Simulation summary

## Cu3Mo2O9(110) surface (P-1)
r2SCAN meta-GGA results
surface energy: 0.4 J/m2

## MnFeSi (P3m1)
r2SCAN meta-GGA results
density: 7.22 g/cm³
energy above competing phases: 135 meV/atom
cohesive energy: 4.40 eV/atom
states at Fermi level: 0.32 per eV per atom

## LiNi3AlO5(151) surface (C2/m)
the study of adsorption in HSE06 (starting from r2SCAN's structures) results
adsorption energy of H by HSE06: 0.85 eV

## AgCuCdSnSe4(123) surface (I-4)
r2SCAN meta-GGA results
surface energy: 0.4 J/m2

## CaAsS3 (C2/m)
HSE06 hybrid DFT results
calculated least direct gap: 3.10 eV
calculated band gap with spin-orbit coupling: 3.05 eV

## Hf4Bi3Te (Pmmn)
r2SCAN+D4 results
energy of formation: -0.4 eV/atom

## ordered In0.75Al0.25P(331) surface (P-43m)
r2SCAN meta-GGA results
remark: may be polar
surface energy: 1.0 J/m2

## CdGeP2 chalcopyrite
r2SCAN meta-GGA results
distance from the electrons' edge to the other spin's: 0.00 eV
electrons' distance to the next band at their edge: 0.49 eV
holes' least distance to the next band, among the states near their edge: 0.15 eV
hole mass in the lightest direction: 0.22 mₑ
hole mass in the heaviest direction: 0.47 mₑ
distance from the holes' edge to the other spin's: 0.00 eV

## Y3Bi2Se (P-3m1)
r2SCAN+rVV10 results
bulk modulus: 67 GPa

## ordered AgAlSe1.5S0.5 (C2)
r2SCAN+rVV10 results
volume: 23 Å³/atom

## Ti8C3N2 (C2/m), slab: large
r2SCAN meta-GGA results
adsorption energy of O by r2SCAN: -3.98 eV

## spinel Cu2GeO4 (I41/amd)
r2SCAN meta-GGA results
energy of formation: -1.2 eV/atom

## Ba2MoO4 (I4/mmm)
r2SCAN meta-GGA results
largest atomic moment: 0.91 μB
magnetisation: 0.00 T
size of the spin polarisation at Fermi level: 0.00 %
lead of parallel spins over the best other order: -59 meV per magnetic atom

## Li3Cr2VO6 (C2/m)
r2SCAN+U results
bulk modulus: 136 GPa

## A15 Mo3Pt(210) surface
r2SCAN meta-GGA results
surface energy: 2.9 J/m2

## Zr3Se(231) surface (P4_2/n)
r2SCAN meta-GGA results
work function: 3.5 eV

## D019 ZrNi3 (P63/mmc), (10-10) surface, no spin
DFT (PBEsol) results
work function: 4.0 eV

## Cu3Al (P4/nmm)
r2SCAN meta-GGA results
density: 7.31 g/cm³
energy above competing phases: 156 meV/atom
cohesive energy: 3.86 eV/atom
states at Fermi level: 0.26 per eV per atom

## AgAlS2 (P3m1)
HSE06 hybrid DFT results
calculated least direct gap: 2.94 eV
calculated band gap with spin-orbit coupling: 2.84 eV
observed: AgAlS2 (I-42d): band gap = 3.13 eV (single crystal, room-temperature gap)

## ordered Ga0.25Al0.75N (Cm)
HSE06 with spin-orbit coupling where it matters, over all directions results
mean electron mass: 0.29 m_e

## Cd4MnTe4Se (I-4)
r2SCAN+rVV10 results
largest atomic moment: 4.37 μB
magnetisation: 0.00 T
lead of parallel spins over the best other order: -5 meV per magnetic atom

## half-Heusler LiMgSb (F-43m)
r2SCAN meta-GGA results
energy of the cheapest swap of two unlike atoms: 0.32 eV

## CsBiTe2 (R-3m), neutral Te vacancy (V_{Te})
r2SCAN+rVV10 results
change of the net moment by a vacancy: 0.00 μB

## LiGe2P3 (Cmc2_1)
r2SCAN meta-GGA results
bulk modulus: 58 GPa